DFT results

Crystal & Space group & Case & Method & Remark & Result & expt. \\
\hline
LuSbO$_{4}$ & Cmmm & - & DFT (LDA) & - & electron effective mass m* 0.28 m₀ & - \\
Ge$_{3}$Sn$_{3}$Se$_{2}$Te$_{4}$ & C2/m & - & HISS & - & atomic volume 28 Å^3/atom & - \\
CdZn$_{7}$Se$_{2}$Te$_{6}$ & Pmm2 & biaxial ε$_{∥}$ = -1.6%, (010) plane & DFT-r2SCAN & - & frequency of the lowest Γ-point optical mode (negative values denote imaginary frequencies) 31.37 1/cm; ⟨ε$_{∞}$⟩ 7.547; long-wavelength refractive index n$_{∞}$ averaged over polarisation directions 2.747 & - \\
KPt$_{2}$As$_{2}$ & I4/mmm & in the KCo$_{2}$As$_{2}$ lattice & DFT-PBEsol & without LO-TO splitting & highest optical phonon frequency at Γ 263 1/cm & - \\
AgAl3P2Te2 & P-4m2 & - & DFT-PBEsol & - & frequency of the lowest Γ-point optical mode (negative values denote imaginary frequencies) 31.08 1/cm & - \\
Ge3Si5 & P-4m2 & +3.6% biaxial strain in the (110) plane & DFT-PBEsol & - & lattice parameter a 3.915 angstrom; unit cell dimension c 11.39 angstrom; volumetric mass density 3.416 g cm⁻³; average nearest-neighbour interatomic distance 2.415 angstrom; shortest Si–neighbor distance in the first coordination shell 2.395 angstrom; maximum distance from Si to its first-shell neighbors 2.432 angstrom & - \\
HfPtNiZn & Imm2 & - & HSE12s & - & average DOS within approximately ±0.4 eV of the Fermi level 0.463 states/eV per atom & - \\
MgHg$_{2}$Zn$_{3}$S$_{6}$ & P3m1 & - & DFT-HSE06 & - & calculated electronic band gap 1.8 eV & - \\
CsCuC$_{2}$ & P4/mmm & in the RbCuC$_{2}$ lattice & SG4 & without LO-TO splitting & highest optical phonon frequency at Γ 1962 1/cm & unstrained CsCuC2 (P42/mmc): highest zone-centre phonon 1945 cm⁻¹ (powder, Raman) \\
antiperovskite Ba3SnO & Pm-3m & - & MS0 & - & E$_{f}$ -1.5 eV atom⁻¹ & - \\
LaAuSi2 & R-3m & - & DFT-r2SCAN & - & (ρλ)_ab 50.44 10⁻¹⁶ Ω m²; c-axis resistivity–mean free path product 63.10 10⁻¹⁶ Ω m² & - \\
Sr2Hf3S8 & C2/m & at 4 GPa & DFT-r2SCAN & - & calculated electronic band gap 1.9 eV & - \\